Calculated properties

Substitutional antimony on the tungsten site (next to 6 Se) in a sheet of ordered WSe1.75S0.25 (25% Sb doping) was studied in hybrid DFT (HSE06) (remark: doubtful), where its E_vac − EF equals 4.89 eV. Within DFT (PBE), the (11-20) face of Co3Ge2 (P-6m2, No. 187) (slab thickness = 5.8 Å) is found to have an E_vac − EF of 4.62 eV. Within DFT (PBE), the (110) face of IrCo3 (Cmc2_1, No. 36) (slab thickness = 8.7 Å) is found to have an E_vac − EF of 4.80 eV. Within vdW-DF-cx, the (0001) face of CrSi2-type tantalum digermanide (slab thickness = 6.8 Å) is found to have an E_vac − EF of 4.49 eV. Within r2SCAN+SOC, the (100) face of Mo3Ag2 (C2/m, No. 12) (slab thickness = 13.6 Å) is found to have an E_vac − EF of 4.01 eV. Within vdW-DF-cx, the (110) face of rock-salt tantalum(IV) carbide (Fm-3m, No. 225) (slab thickness = 7.9 Å) is found to have an E_vac − EF of 3.97 eV. As measured, TaC (Fm-3m) has a work function of 4.38 eV. A neutral phosphorus vacancy defect (site 1 of 3) in a sheet of silicon monophosphide (36-site supercell) was studied in PBE+D3(BJ), where its E_vac − EF equals 5.03 eV. Within DFT (PBEsol), the (100) face of ordered Zr0.5Ti0.5Si (Pmn2_1, No. 31) (slab thickness = 7.4 Å) is found to have an E_vac − EF of 3.78 eV. The (100) face of Co2NiSi6 (Immm, No. 71) (slab thickness = 3.8 Å) was studied in DFT (PBE), where its E_vac − EF equals 4.70 eV. The (11-20) surface of sudburyite (PdSb) (P63/mmc) (8.2 Å film) was studied in revPBE, where its E_vac − EF equals 4.49 eV. The (11-20) face of LiYGa4 (P-6m2, No. 187) (slab thickness = 8.7 Å) was studied in DFT (r2SCAN), where its E_vac − EF equals 4.32 eV. The (10-10) face of MoCrC2 (P-3m1, No. 164) (slab thickness = 9.7 Å) was studied in DFT (PBEsol) (remark: doubtful), where its E_vac − EF equals 4.63 eV. Within DFT (LDA), a film, in (110) orientation, of LuAuSn (around 7 angstroms thick, outermost gold swapped out for mercury) is found to have an E_vac − EF of 4.54 eV. Within PW91, the (010) surface of orthorhombic NiGe (Pnma) (6.9 Å film) is found to have an E_vac − EF of 4.61 eV. Within DFT (PBEsol), the (001) face of rock-salt indium mononitride (Fm-3m, No. 225) (slab thickness = 11.6 Å) (remark: doubtful) is found to have an E_vac − EF of 4.29 eV. Within DFT (PBEsol), the (001) face of nickel monoboride (Cmcm, No. 63) (slab thickness = 6.0 Å) is found to have an E_vac − EF of 5.22 eV.